DFT results

When NaPuVCl6 (P-31c, No. 163) is calculated with r2SCAN+U, the volume is 26.5 Å³/atom.

When Ag3Sn (Pmmn) is measured, the volume is 18.49 Å³/atom (diffraction). We ran r²SCAN on Ag3Sn (I4/mmm, No. 139) and found that its volume is 18.9 Å³/atom.

We ran r²SCAN on CaCo2Ga9 (P6/mmm, No. 191) and found that its volume is 16.7 Å³/atom.

When Zn3GaAl (C2/m, No. 12) is calculated with r²SCAN, the volume is 16.5 Å³/atom.

When BaLaMnN4 (P21/m, No. 11) is calculated with r²SCAN, the volume is 16.9 Å³/atom.

When Gd4RuCd (F-43m, No. 216) is calculated with r²SCAN, the volume is 26.8 Å³/atom.

In experiments on VRh3 (Pm-3m), the volume is 13.66 Å³/atom (diffraction). When VRh3 (Pm-3m, No. 221) is calculated with r²SCAN, the volume is 13.4 Å³/atom.

When Sc2Pd4GaAl (P4/mmm, No. 123) is calculated with r²SCAN, the volume is 15.9 Å³/atom.

Experiment gives C21H15NO8 (P1) a volume of 10.15 Å³/atom (294 K, diffraction). We ran r2SCAN+rVV10 on C21H15NO8 (P1, No. 1) and found that its volume is 9.4 Å³/atom.

We ran r²SCAN on Ba2SrTcO6 (P21/c, No. 14) and found that its volume is 15.6 Å³/atom.

We ran r²SCAN on AgV2F11 (I4/mcm, No. 140) and found that its volume is 14.0 Å³/atom.

When KNa2DyCl6 (R3, No. 146) is calculated with r2SCAN+rVV10, the volume is 27.3 Å³/atom.